DFT results

r²SCAN+rVV10 run on Zn₂Au₂Ba₃P₄ (#164), Hg dopant on a Zn site, 1 in every 8 substituted finished: near-Fermi-level density of states (DOS, window half-width ≈ 0.4 eV) = 0.142 states/eV per atom
HISS run on Sb₂STe₂ (#166), two-dimensional structure, N = 2 layers finished: E_vac − E_CBM = 4.18 eV
PBEsol run on SrAgZn2In (C2), Au substituting for Ag, 1 in 5 finished: near-Fermi-level density of states (DOS, window half-width ≈ 0.4 eV) = 0.495 states/eV per atom
HSE06 run on RaI₄ (1 0 0) (#2), d_slab = 5.8 Å finished: E_vac − E_CBM = 4.04 eV
LDA run on Zn₄MgO₅ (0 1 0) (#71), d_slab = 8.5 Å finished: computed minimum direct energy gap = 1.179 eV; vs lab value: Zn0.8Mg0.2O (alloy, Fm-3m): smallest direct gap = 4.73 eV (film, abstract says band gap)
PET-OMAD-S (machine-learned potential) run on Ge5Te6 (C2/m), (110) surface, 5.8 Å film finished: surface formation energy = 0.24 J/m^2
optPBE-vdW run on InZnAuBa (112̄0) (#160), d_slab = 11.4 Å (remark: doubtful) finished: near-Fermi-level density of states (DOS, window half-width ≈ 0.2 eV) = 0.545 states/eV per atom
HSE06 run on YWC2 (Pnma) finished: near-Fermi-level density of states (DOS, window half-width ≈ 0.4 eV) = 0.252 states/eV per atom
r2SCAN run on Y4C2Te (P21/m), neutral Y vacancy (14-fold site), 28-atom cell, from the pure elements finished: defect formation enthalpy ΔHf = 2.46 eV
r2SCAN run on TiTaSn4 (I4/mcm), V substituting for Ta, 1 in 4 finished: a = 6.898 Å, c-axis length = 11.24 Å, doped-site bond distance d_avg, averaged over the 10 nearest neighbours = 2.852 Å, atomic volume change ΔΩ/Ω0 = -1.228 %
HSE06 run on MoZrO₅ (#15) (remark: doubtful: it relaxed to a cell whose proportions differ from the given one's by over 8%) finished: formation energy per atom = -2.57 eV/atom
HSE12s run on Sn₅Ge₃Si₄ (#6), neutral Si-on-Sn antisite defect (site 5 of 5), 24-atom simulation cell finished: near-Fermi-level density of states (DOS, window half-width ≈ 0.4 eV) = 0.039 states/eV per atom
N12 run on In4AlP4Sb (Imm2) finished: effective mass of electrons = 0.06 m_0
SCAN run on Ti2TaAlC2 (P-3m1) finished: near-Fermi-level density of states (DOS, window half-width ≈ 0.4 eV) = 0.327 states/eV per atom
LDA run on Bi₂AuCa (1 0 0) (#129), d_slab = 11.7 Å finished: work function Φ = 4.05 eV
HSE06 run on Cu₈AuNi₂ (0 0 1) (#12), d_slab = 5.5 Å finished: computed E_gap = 0.00 eV
HSE06 run on NaCuHgGeS4 (C2) finished: cell volume per atom = 22.4 Å³ per atom
r2SCAN run on gamma′-Co₃Ti (3 1 1), d_slab = 6.4 Å (remark: doubtful) finished: magnetic moment = 0.85 Bohr magnetons per atom
optB88-vdW run on Pd₂LaCaAs₂ (#164), neutral missing Pd atom, 24-atom simulation cell finished: near-Fermi-level density of states (DOS, window half-width ≈ 0.4 eV) = 0.367 states/eV per atom
vdW-DF run on CaCr2HfO6 (R3), Sn substituting for Cr (site 1 of 2), 1 in 8 (remark: doubtful: it includes the strain energy of another functional's geometry) finished: ΔE_sub = 3.57 eV
PET-OMat-S (machine-learned potential) run on Sn₂Si₅C (#6), neutral Sn-on-Si antisite defect (site 4 of 5), 32-atom supercell, elemental reference states finished: defect formation enthalpy ΔHf = -0.69 eV
LDA run on ZrSnS2Te2 (P-3m1), neutral H interstitial, 24-atom cell, from the pure elements (remark: doubtful: it includes the strain energy of another functional's geometry) finished: defect formation enthalpy ΔHf = 0.25 eV
PBEsol run on MnAuCs₂Br₆ (1 0 0) (#139), d_slab = 15.4 Å finished: IP = 5.95 eV
r2SCAN run on Ru2Pt3 (R-3m), (10-11) surface, 9.4 Å film finished: mean distance to the closest neighbouring atom = 2.628 Å, slab thickness d between the centres of the outermost atoms = 8.366 Å, shortest interatomic contact = 2.527 Å
PBEsol run on In₂AuNi₂ (#127), Pb dopant on an In site, 1 in every 12 substituted finished: near-Fermi-level density of states (DOS, window half-width ≈ 0.4 eV) = 0.486 states/eV per atom
AM05 run on CuCo₃ (112̄0) (#166), d_slab = 7.4 Å finished: near-Fermi-level density of states (DOS, window half-width ≈ 0.2 eV) = 1.062 states/eV per atom, electron spin polarization in an energy window around EF = -71.34 %, largest local spin magnetic moment μ_spin = 1.842 μ_B
r2SCAN run on U2Co2Sn (P4/mbm), (100) surface, 10.8 Å film (remark: doubtful) finished: near-Fermi-level density of states (DOS, window half-width ≈ 0.2 eV) = 1.222 states/eV per atom, electron spin polarization in an energy window around EF = 44.95 %, largest local spin magnetic moment μ_spin = 2.522 μ_B
r2SCAN run on IrPbNaH₆ (#216), Pt dopant on an Ir site, 1 in every 4 substituted finished: doped-site bond distance d_avg, averaged over the 6 nearest neighbours = 1.648 Å
PBEsol run on SnSi₅N₈ (#216) finished: hole eff. mass (directional harmonic avg.) = 0.868 m_0, Hill-averaged shear modulus GH = 184.1 GPa, aggregate Young's modulus Y (VRH) = 451.6 GPa, largest normal-mode wavenumber at the simulation cell's Brillouin-zone center = 1025 1/cm, mixing energy relative to Si₃N₄ and Sn₃N₄ in the Fd3̄m structure = 73.87 meV/atom, Poisson's ratio νH in the Hill approximation = 0.227
r2SCAN run on CuNi₃Ca₂Si₂ (112̄0) (#156), d_slab = 9.9 Å finished: surface formation energy = 1.51 J/m^2
MS-PBEl run on GaTi₃Zr₃Sb₂ (#189) finished: near-Fermi-level density of states (DOS, window half-width ≈ 0.4 eV) = 0.559 states/eV per atom
r²SCAN+rVV10 run on Ni₄Pt₃Fe (0 1 0) (#71), d_slab = 7.5 Å finished: near-Fermi-level density of states (DOS, window half-width ≈ 0.2 eV) = 0.910 states/eV per atom, electron spin polarization in an energy window around EF = -66.32 %, largest local spin magnetic moment μ_spin = 3.516 μ_B